## AlInO3 (space group R3c, rhombohedral)
DFT (LDA) results
remark: without LO-TO splitting
ω_max(Γ): 694 cm^-1

## Ge2PBr, sheet
DFT (LDA) results
remark: without LO-TO splitting
ω_max(Γ): 378 cm^-1

## cubic cesium tribromogermanate (space group Pm-3m, cubic)
DFT-r2SCAN results
remark: without LO-TO splitting
ω_max(Γ): 83 cm^-1
expt.: CsGeBr3 (R3m): highest zone-centre phonon = 160 cm⁻¹ (powder, unpolarised Raman)

## wurtzite aluminum monophosphide
PET-OMAD-S (machine-learned potential) results
remark: without LO-TO splitting
ω_max(Γ): 433 cm^-1

## CuAu-type PtNi, 8 GPa
AM05 results
remark: without LO-TO splitting
ω_max(Γ): 265 cm^-1

## Ru2CoPdSi8 (space group P4mm, tetragonal)
MACE-MPA-0 (machine-learned potential) results
remark: without LO-TO splitting
ω_max(Γ): 366 cm^-1

## Cd4SSeTe2 (space group Pm, monoclinic)
Stillinger-Weber (force field) results
remark: without LO-TO splitting
ω_max(Γ): 338 cm^-1

## GaScN2 (space group P3m1, trigonal)
MACE-MPA-0 (machine-learned potential) results
remark: without LO-TO splitting
ω_max(Γ): 509 cm^-1

## CsRbGe2I6 (space group Pm)
DFT-PBEsol results
remark: without LO-TO splitting
ω_max(Γ): 184 cm^-1

## HfF2I2 (space group Cmmm, orthorhombic), 1 GPa
PBE+D3(BJ) results
remark: without LO-TO splitting
ω_max(Γ): 454 cm^-1

## hcp Zn (space group P63/mmc), +2% uniaxial strain along [0001]
DFT-r2SCAN results
remark: without LO-TO splitting
ω_max(Γ): 135 cm^-1
expt.: unstrained Zn (hcp, P63/mmc): highest zone-centre phonon = 4.57 THz (80 K, Γ3+ mode)

## rutile tin(IV) oxide (space group P42/mnm, tetragonal), (001) biaxial strain, ε = +0.8%
MACE-MPA-0 (machine-learned potential) results
remark: without LO-TO splitting
ω_max(Γ): 693 cm^-1
expt.: unstrained SnO2 (rutile, P42/mnm): highest zone-centre phonon = 779.2 cm⁻¹ (powder, Raman)